[HSE06] Ga2MnO4 (space group I-4): volume = 13.7 Å³/atom
[r2SCAN+SOC] RhV5Si2 (space group P-4m2): volume = 12.7 Å³/atom
[PBEsol] scheelite-type WSrO4: volume = 14.4 Å³/atom
[CHGNet 0.3.0+D3(BJ) (machine-learned potential)] CdPb2I6 (space group P-31m): volume = 39.8 Å³/atom
[PBEsol] AuNb2C (space group R-3m), biaxially strained by +0.5% in the (10-10) plane: volume = 14.8 Å³/atom
[HSE06] AuHfSc2 (space group P4/mmm): volume = 21.6 Å³/atom
[LDA] NiSrF6 (space group R-3m): volume = 11.3 Å³/atom [observed: volume 12.02 Å³/atom (diffraction)]
[PET-OMAD-S (machine-learned potential)] BaAu2In2 (space group I4/mmm): volume = 25.5 Å³/atom [observed: BaAu2In2 (Pnma): volume 25.51 Å³/atom (293 K, diffraction)]
[PET-OMat-S (machine-learned potential)] ordered CdSe0.5Te0.5 (space group R3m): volume = 33.1 Å³/atom
[MACE-MPA-0 (machine-learned potential)] hexagonal perovskite NiBaO3, biaxially strained by +1.5% in the (10-10) plane: volume = 13.9 Å³/atom [observed: unstrained NiBaO3 (P63/mmc): volume 13.20 Å³/atom (diffraction)]
[r²SCAN] ordered Mg0.75Zn0.25Au (space group P4/mmm): volume = 17.0 Å³/atom
[r²SCAN] CuCrNb2 (space group Fm-3m): volume = 14.9 Å³/atom
[HISS] V2CrFe (space group Fm-3m): volume = 11.5 Å³/atom
[PBEsol] Si5C (space group I-4m2): volume = 16.3 Å³/atom
[MS1] Rh4MnTa3 (space group I4/mmm): volume = 15.0 Å³/atom
[PBEsol] K2Li2SSe (space group P4mm): volume = 22.3 Å³/atom